First-principles data

[DFT-PBEsol] Na3NbO8 (I-42m): lowest optical-branch frequency at the BZ center (negative for an imaginary mode) = -82.50 cm⁻¹
[DFT-PBEsol] BiSbTe3 (C2): heat of formation = -0.1 eV per atom
[DFT-PBE] ScAlIn2N4 (P2/m), +2% biaxial strain in the (001) plane: maximum distance from In to its first-shell neighbors = 2.438 angstrom, perpendicular strain ε⊥ along the (001) normal = -1.032 %
[DFT-PBEsol] CdPbPSb (R3m): DOS near EF (about ±0.2 eV) = 0.386 states/eV per atom, ⟨vF⟩ = 4.457 10⁵ m/s
[DFT (LDA)] ZrTiSn2S8, ultrathin sheet: work function Φ = 6.5 eV
[DFT-PBEsol] WPt (P4/nmm): theoretical electronic band gap = 0.0 eV
[DFT-PBEsol] WGeSi (I4mm), at a pressure of 6 GPa (remark: without LO-TO splitting): highest Γ-point phonon frequency = 384 cm⁻¹
[DFT-PBEsol] NaCl-type RbI: atomic volume = 49 Å^3/atom [experiment: volume 49.47 Å³/atom (diffraction)]
[DFT-r2SCAN] anatase-type ZrO2 (I41/amd): atomic volume = 14 Å^3/atom [experiment: ZrO2 (P21/c): volume 11.88 Å³/atom (diffraction)]
[PBE+D3(BJ)] AlBN2 (P-6m2), at 1.5 GPa: average electron effective mass = 0.65 mₑ
[DFT-PBEsol] MgZnGeO4 (Imma): theoretical minimum direct energy gap = 1.899 eV
[HSEsol] rhombohedral SnTe (remark: doubtful: the step to a band edge, which was taken from another method's bands, may not hold here): theoretical electronic band gap = 0.0 eV [experiment: SnTe (NaCl type, Fm-3m): band gap 0.3 eV]
[DFT-PBEsol] CsLaS2 (R-3m), +2% biaxial strain in the (0001) plane: lowest optical-branch frequency at the BZ center (negative for an imaginary mode) = 54.20 cm⁻¹
[DFT-PBE] HfTaCSn (Pmm2): density = 10.11 g/cm^3, average nearest-neighbor distance = 2.314 angstrom, lattice parameter a = 3.176 angstrom, unit cell dimension b = 3.212 angstrom, lattice parameter c = 7.895 angstrom, average Hf-site bond length (4 nearest neighbors) = 2.999 angstrom
[DFT-r2SCAN] Y3AlO6 (Cm), under biaxial strain of -2.4% in the (001) plane: theoretical electronic band gap = 4.7 eV
[DFT-PBE] Mg4ZnSe5 (I4/m): lowest optical-branch frequency at the BZ center (negative for an imaginary mode) = -27.50 cm⁻¹
[SevenNet-0 (machine-learned potential)] In5PAs4 (I-4): bulk modulus = 44 GPa
[PET-OMat-S (machine-learned potential)] Ti2MnFe (P4/mmm): G_VRH = 74.16 GPa, E_VRH = 194.7 GPa, single-crystal elastic constant C11 = 315.8 GPa, single-crystal elastic constant C12 = 105.3 GPa, single-crystal elastic constant C13 = 100.5 GPa, single-crystal elastic constant C33 = 317.2 GPa
[PET-OMat-S (machine-learned potential)] CdS (F-43m), on the lattice of CdSe: bulk modulus = 26 GPa [experiment: unstrained CdS (P63mc): bulk modulus 59 GPa]
[HSE06@PBE] SnBiSbTe4, ultrathin sheet, in-plane uniaxial ε = +2%, ⊥ shortest lattice translation: theoretical electronic band gap = 0.9 eV
[DFT-PBE] rutile SnO2, shear strain of +1.12% between the [100] and [001] directions: average electron effective mass = 0.17 mₑ [experiment: unstrained SnO2 (P42/mnm): electron mass 0.3 m_e (density-of-states)]
[DFT-PBEsol] HfGeO4 (R-3m) (remark: doubtful): lattice parameter a = 3.400 angstrom, lattice parameter c = 17.79 angstrom
[DFT (LDA)] InGa2AlO6 (Cm), +2% [001] uniaxial strain, lateral dimensions fixed: directional harmonic mean hole mass ⟨1/mh*⟩⁻¹ = 3.059 mₑ
[PBE+U] BiMn2CoO6 (Cmc21): largest single-site spin moment (m_max) = 3.820 μ_B
[PBE+D3(BJ)] TiVS2Se2 (P3m1): DOS near EF (about ±0.4 eV) = 0.460 states/eV per atom, spin polarization near EF = -11.57 %, largest single-site spin moment (m_max) = 0.828 μ_B
[DFT (LDA)] ZrS2, sheet, +4.8% uniaxial strain in its plane, at right angles to a shortest lattice vector: theoretical electronic band gap = 0.9 eV
[PET-OMat-S (machine-learned potential)] Ca3SiSe (P3m1): atomic volume = 29 Å^3/atom
[DFT-PBE] W2MoO9 (P4/mmm), at a pressure of 6 GPa (remark: doubtful): DOS near EF (about ±0.4 eV) = 0.095 states/eV per atom
[MACE-MPA-0 (machine-learned potential)] Cs2LiInBr6 (P4/mmm): G_VRH = 6.60 GPa, E_VRH = 17.11 GPa, single-crystal elastic constant C11 = 35.95 GPa, single-crystal elastic constant C12 = 10.22 GPa, single-crystal elastic constant C13 = 9.01 GPa, single-crystal elastic constant C33 = 13.29 GPa
[r2SCAN+SOC] Pt2Si (P-62m), -3% biaxial strain in the (0001) plane: atomic volume = 14 Å^3/atom [experiment: unstrained Pt2Si (I4/mmm): volume 15.49 Å³/atom (diffraction)]
[MACE-MPA-0 (machine-learned potential)] V3WC4 (Pm-3m): bulk modulus = 360 GPa
[DFT-PBE] HfNbTi2O8 (Pmmm), under biaxial strain of +1% in the (100) plane (remark: doubtful): DOS near EF (about ±0.4 eV) = 0.319 states/eV per atom, spin polarization near EF = 19.14 %